- Hg3Sb2Br2 (P-1): rVV10 volume 35.4 A^3/atom
- B1 Ca1 N1 Ni1 (P4/nmm): r²SCAN C33 233.9 GPa, C44 76.84 GPa, Poisson's ratio νH in the Hill approximation 0.259, vL (polycrystal) 7.445 km/s, polycrystalline transverse sound velocity 4.244 km/s, θD from elastic constants 618.3 K
- Al1 Ga1 In2 Se4 (P1): r²SCAN theoretical lowest direct band-gap energy E_dir 1.521 eV
- B3As2Sb (Imm2), +2.4% biaxial strain in the (010) plane: PET-OMat-S (machine-learned potential) volume 16.0 A^3/atom
- Hf1 N2 Nb1 (P63/mmc), lattice fixed to that of HfZrN2: r²SCAN (remark: doubtful) average DOS within approximately ±0.2 eV of the Fermi level 0.600 states/eV per atom
- Ba1 Ir1 O6 Rh1 (P312), [0001] axis strained uniaxially by +1%: GGA-PBEsol lowest optical-branch frequency at the BZ center (negative for an imaginary mode) 81.95 cm-1
- Ge1 Li2 Se3 (Imm2), +2% (001) biaxial strain: DFT-LDA (remark: without LO-TO splitting) highest optical phonon frequency at Γ 384 cm-1
- Ba2 O7 V2 (C2/m): HSE06+BSE binding energy Eb of the lowest-energy direct exciton 2.070 eV, optical gap (lowest bright exciton) 3.379 eV, index of refraction at 589 nm (excitons included) 1.942
- Bi1 La3 S3 (C2/m): HSE volume 34.0 A^3/atom
- Cu1 Sb1 Sn1 (F-43m): PET-OMAD-S (machine-learned potential) G_VRH 8.13 GPa, isotropic Young's modulus in the Voigt–Reuss–Hill (VRH) scheme 23.50 GPa, C11 112.0 GPa, C12 52.45 GPa, C44 1.98 GPa, Poisson's ratio νH in the Hill approximation 0.446
- HfRuI6 (P-31m), -1.5% biaxial strain in the (0001) plane: HSE06+D3 theoretical energy gap 2.33 eV
- Cs1 Lu1 S1 Te1 (R3m), lattice fixed to that of CsLaSTe: r²SCAN static dielectric constant ε0 19.7
- H6 Na2 Pd1 (Fm-3m): PET-OMAD-S (machine-learned potential) formation enthalpy -0.25 eV atom⁻¹
- Ag2 Ga2 S1 Te3 (C2), at 1.5 GPa: PET-MAD-S 1.6 (machine-learned potential) (remark: without LO-TO splitting) highest optical phonon frequency at Γ 319 cm-1
- CaMg2SeS2 (Immm): ωB97X theoretical energy gap 8.43 eV
- Cu2 Mg3 Sr1 (P6/mmm), lattice fixed to that of SrMg3Ag2: r²SCAN ρλ along the c-axis 9.843 10⁻¹⁶ Ω m²
- Cu2 In2 S1 Se4 Zn1 (Cm): GGA-PBEsol formation enthalpy -0.47 eV atom⁻¹
- AgCu2SbTe4 (I-42m), at 4 GPa: HSE (remark: doubtful) theoretical lowest direct band-gap energy E_dir 0.461 eV
- Cu1 Ni1 O2 (C2/m), under biaxial strain of +1% in the (001) plane, other dimensions fixed: r²SCAN (remark: doubtful) lowest optical-branch frequency at the BZ center (negative for an imaginary mode) 147.7 cm-1
- Al1 Ga4 N6 Y1 (P3m1): r²SCAN (remark: without LO-TO splitting) highest optical phonon frequency at Γ 780 cm-1
- Ga2 Ir2 La1 (I4/mmm): GGA-PBEsol lowest optical-branch frequency at the BZ center (negative for an imaginary mode) 93.09 cm-1
- At4 Cs3 Fr1 (Im-3m): r²SCAN static dielectric constant ε0 7.4
- Ga2 Ge1 N4 Zn1 (I-42m), +1.5% (001) biaxial strain: PET-MAD-S 1.6+D3(BJ) (machine-learned potential) volume 11.4 A^3/atom
- chalcopyrite AgAlSe2, at 1 GPa: MACE-MPA-0 (machine-learned potential) volume 24.9 A^3/atom; vs observed: AgAlSe2 (I-42d) at ambient pressure: volume = 23.83 Å³/atom (diffraction)